First-principles data

Ca2PdPtAu2Al4 in Amm2 by PET-MAD-S 1.6 (machine-learned potential) -> transverse speed of sound in a polycrystal 1.975 km/s, elastic Debye temperature 245.2 K
SnFeAg2Se4 in Pmn2_1, No. 31, Sb incorporated on the Sn sublattice, 1 in 4 by HSE06 -> calculated widest gap near the Fermi level 0.315 eV, calculated gap between filled and empty levels 0.288 eV, net spin moment of the cell 1 μB, largest spin moment on one atom 3.595 μB
Mg2GeO4 in Fddd, No. 70, (001) facet, 10.8 Å film by PBEsol -> electron affinity 3.9 eV
Al5GaSb6 in R3, No. 146, neutral Ga on the Al site (site 2 of 3), 48-atom cell, from the pure elements by optB88-vdW (remark: doubtful: it includes the strain energy of another functional's geometry) -> formation energy 0.3 eV
NaBGeO4 in I-4, Pb substituting for Na, 1 in 8 by PET-MAD-S 1.6 (machine-learned potential) -> substitution energy 3.0 eV
Chevrel phase Mo6CaS8, P incorporated on the S sublattice (next to 1 Ca and 3 Mo), 1 in 16 by r2SCAN+D3(BJ) -> substitution energy 2.0 eV
SnYF7 in P2_1, No. 4 by HISS -> calculated widest gap near the Fermi level 8.843 eV, calculated gap between filled and empty levels 8.843 eV
Mo7Nb in R-3m, No. 166 by HSEsol -> density of states within about 0.4 eV of the Fermi level 0.407 states/eV per atom
Pt3FeV2, (010)-oriented film, about 11 Å thick ({110} on the underlying tetragonal axes), with Co for the outermost Pt by PBEsol (remark: doubtful) -> net magnetic moment 0.1 μB/atom
Al2Ta3C in P4_132, No. 213, Na incorporated on the Al sublattice, 1 in 8 by PET-MAD-S 1.6 (machine-learned potential) -> substitution energy 3.5 eV
Sb4Te3 in R-3m, No. 166, Mn incorporated on the Sb sublattice (site 4 of 4), 12.5% Mn by r2SCAN+rVV10 (remark: doubtful: the moment doesn't fit the electron count, so bands are partly filled on this k-mesh) -> net spin moment of the cell 4.444 μB, largest spin moment on one atom 4.364 μB
AlPt2Ba2 in R-3m, No. 166 by PBEsol -> volume 32 Å³/atom
VBa3O5 in I4/mcm, No. 140 by r2SCAN+D3(BJ) -> largest spin moment on one atom 0.756 μB
ordered W0.4Mo0.6S1.8Se0.2 in Cm, No. 8 by rVV10 -> calculated band gap 0.9 eV
HfTlS2F in P2_1/m, No. 11, (010) facet, 3.6 Å film by r2SCAN+SOC (remark: doubtful: it includes the strain energy of another functional's geometry) -> surface energy 0.4 J/m2
ReCsCl6 in R-3, No. 148, (11-20) facet, 9.3 Å film by PBEsol -> density of states within about 0.2 eV of the Fermi level 0.695 states/eV per atom, spin polarisation near the Fermi level 100 %, largest spin moment on one atom 1.234 μB
AlV4C2P in P-6m2, No. 187, (11-20) facet, 4.4 Å film by HSE06 -> work function 4.3 eV
GaY2Te in R-3m, No. 166, Lu incorporated on the Y sublattice, 1 in 14 by r2SCAN -> density of states within about 0.4 eV of the Fermi level 0.431 states/eV per atom
TlK2Br3 in Immm, No. 71, (001) facet, 20.9 Å film by LDA -> ionization energy 5.2 eV
BaPt2GeBi in P2_1/m, No. 11, (100) facet, 9.5 Å film by r2SCAN -> work function 3.4 eV
triclinic NbS3, Cd incorporated on the Nb sublattice (site 1 of 2), 1 in 8 by r2SCAN+rVV10 -> substitution energy 3.3 eV
ordered Sc2In0.5Ga0.5N in P-6m2, No. 187, Se incorporated on the N sublattice, 1 in 8 by MS-B86bl -> density of states within about 0.4 eV of the Fermi level 0.460 states/eV per atom
ordered Ba0.5Sr0.5Mg2 in F-43m, No. 216, neutral interstitial Ba, 24-atom cell, from the pure elements by r2SCAN+SOC -> formation energy 2.3 eV
Zn2SrF6 in C2/m, No. 12, neutral Zn vacancy, 36-atom cell, from the pure elements by MACE-MPA-0 (machine-learned potential) -> formation energy 6.3 eV
SrLaAuSTe2 in Cmcm by HISS+SOC -> calculated smallest direct gap 1.565 eV, hole mass (harmonic mean over directions) 0.361 m_e
SnInPd4Ca2 in P-3m1, No. 164, (10-10) facet, 11.8 Å film by rMS-RPBEl -> work function 3.2 eV
TiErGe in P4/nmm, No. 129 by optPBE-vdW -> density of states within about 0.2 eV of the Fermi level 3.239 states/eV per atom, spin polarisation near the Fermi level -73.72 %, largest spin moment on one atom 2.485 μB; vs experiment: ordered moment 8.6 μB (for Er, 2 K, neutron powder diffraction)
Rh2Co3 in P-6m2 by PBEsol -> formation energy 0.1 eV/atom
BAs, (110)-oriented film, about 12 Å thick by WC -> electron affinity 5.0 eV
theta-Al2O3 in C2/m, No. 12, Ge incorporated on the O sublattice (site 2 of 3), 1 in 36 by HSE06 -> calculated widest gap near the Fermi level 2.409 eV, calculated gap between filled and empty levels 1.688 eV, net spin moment of the cell 2 μB, largest spin moment on one atom 0.544 μB; vs experiment: undoped Al2O3 (θ, C2/m): band gap 7.4 eV
RbCsO2Cl in Cm, No. 8, (010) facet, 7.3 Å film by HSE06 (remark: doubtful: the cells may differ in a second way, such as a distortion that only some of them made, so their differences needn't come from the stated change) -> work function 4.5 eV
Tl2Ag2USe4 in C2/m, No. 12 by PBEsol -> volume 25 Å³/atom; vs experiment: volume 25.67 Å³/atom (100 K, diffraction)